DFT results

## Y4AuAg3 (P4/mmm)
r2SCAN+SOC results
density of states within about 0.4 eV of the Fermi level: 0.660 states/eV per atom

## Nb4MoSi3 (C2/c), chromium at the molybdenum position (Cr_Mo), 1 out of 4
r2SCAN+rVV10 results
density of states within about 0.4 eV of the Fermi level: 0.565 states/eV per atom

## NbMoS2Se2, tellurium at the sulfur position (Te_S) (next to 1 Mo and 2 Nb) in a sheet, 1 out of 12
HSEsol results
density of states within about 0.4 eV of the Fermi level: 0.267 states/eV per atom

## NbRhCu4 (F-43m)
r2SCAN-L results
density of states within about 0.4 eV of the Fermi level: 0.412 states/eV per atom

## V11W2 (R-3m)
PBEsol results
density of states within about 0.4 eV of the Fermi level: 0.975 states/eV per atom

## Sc6GeAs2Te3 (P-1)
PBEsol results
density of states within about 0.4 eV of the Fermi level: 0.375 states/eV per atom

## G-phase Ti6Co7Al16, tungsten at the titanium position (W_Ti), 1 out of 6
HSE06 results
density of states within about 0.4 eV of the Fermi level: 0.361 states/eV per atom

## NbMoO4 (I-4m2), neutral oxygen vacancy defect (Vac_O) (next to 2 Mo and 1 Nb), 30-atom simulation cell
r2SCAN results
density of states within about 0.4 eV of the Fermi level: 0.282 states/eV per atom

## Sc3AsS2 (P-3m1), antimony at the arsenic position (Sb_As), 1 out of 4
HSE06 results
density of states within about 0.4 eV of the Fermi level: 0.357 states/eV per atom

## La6CoTe2 (P31m), Y substituting for La (13-fold site), 1 in 18
HISS results
density of states within about 0.4 eV of the Fermi level: 0.794 states/eV per atom

## Heusler TiCu2Al, tin at the aluminum position (Sn_Al), 1 out of 8
mBEEF results
density of states within about 0.4 eV of the Fermi level: 0.433 states/eV per atom

## Pt5AlSn (P4/mmm), neutral interstitial platinum (Pt_i), 28-atom simulation cell
PBEsol+SOC results
density of states within about 0.4 eV of the Fermi level: 0.453 states/eV per atom

## Ba2TiRuO6 (Fm-3m)
HSE06 results
density of states within about 0.4 eV of the Fermi level: 0.180 states/eV per atom
spin polarisation near the Fermi level: -100 %
largest spin moment on one atom: 1.300 μB

## HfNiAuAl (P-3m1), tantalum at the hafnium position (Ta_Hf), 1 out of 8
HSE06 results
density of states within about 0.4 eV of the Fermi level: 0.321 states/eV per atom

## AuIn2 (P31m), Pt substituting for Au (site 1 of 2), 1 in 9
r2SCAN results
density of states within about 0.4 eV of the Fermi level: 0.406 states/eV per atom

## Zr4AuSnC2 (P-6m2), zinc at the gold position (Zn_Au), 1 out of 4
HSE06 results
density of states within about 0.4 eV of the Fermi level: 0.431 states/eV per atom

## Hf2Pt9Sb (P4/mmm)
r2SCAN+rVV10 results
density of states within about 0.4 eV of the Fermi level: 0.377 states/eV per atom

## A15 V3Pd, niobium at the vanadium position (Nb_V), 1 out of 24
r2SCAN+SOC results
density of states within about 0.4 eV of the Fermi level: 1.260 states/eV per atom

## Cu2Ni3Ge2 (R-3m), neutral hydrogen interstitial (H_i), 28-atom simulation cell
AM05 results
density of states within about 0.4 eV of the Fermi level: 0.417 states/eV per atom

## MgZr3Ir2NiAlGa (Pm)
TM results
density of states within about 0.4 eV of the Fermi level: 0.598 states/eV per atom

## YScPt4Al2 (P-6m2), Ge substituting for Al, 1 in 8
AM05 results
density of states within about 0.4 eV of the Fermi level: 0.493 states/eV per atom

## ordered HfPdCuIn0.5Ga0.5 (P-4m2), neutral hafnium vacancy defect (Vac_Hf) (14-fold site), 32-atom simulation cell
optB88-vdW results
density of states within about 0.4 eV of the Fermi level: 0.456 states/eV per atom

## ordered CaGa2Sn0.5Ge0.5 (Cmmm)
AM05 results
density of states within about 0.4 eV of the Fermi level: 0.437 states/eV per atom

## CaPd2O4 (I41/a)
MS2 results
density of states within about 0.4 eV of the Fermi level: 0.684 states/eV per atom

## iron monoboride (Cmcm)
r2SCAN+rVV10 results
density of states within about 0.4 eV of the Fermi level: 0.479 states/eV per atom
spin polarisation near the Fermi level: -47.95 %
largest spin moment on one atom: 2.034 μB
expt.: FeB (Pnma): ordered moment 1.1 μB (for Fe, 4 K, magnetisation)

## Hf3AlC (Cmcm)
v2-sregTM results
density of states within about 0.4 eV of the Fermi level: 0.542 states/eV per atom

## Ti4NbMo3C4 (R3m), neutral hydrogen interstitial (H_i), 24-atom simulation cell
r2SCAN results
density of states within about 0.4 eV of the Fermi level: 0.706 states/eV per atom

## Ba2AgZn3 (Fmmm), lithium at the silver position (Li_Ag), 1 out of 4
LDA results
density of states within about 0.4 eV of the Fermi level: 0.668 states/eV per atom

## La4Zn2In (R-3m)
PBEsol results
density of states within about 0.4 eV of the Fermi level: 1.089 states/eV per atom

## YAuSi (P63/mmc)
PBEsol results
density of states within about 0.4 eV of the Fermi level: 0.454 states/eV per atom

## In6Al2N5P3 (P1), cobalt at the aluminum position (Co_Al) (next to 1 N), 1 out of 4
r2SCAN results
remark: doubtful: the average over energy may be far from the value at the Fermi level itself, and can even change the other way
density of states within about 0.4 eV of the Fermi level: 0.098 states/eV per atom

## NbRu5NiAl5 (I-4m2), neutral N interstitial, 24-atom cell
GAM results
density of states within about 0.4 eV of the Fermi level: 0.284 states/eV per atom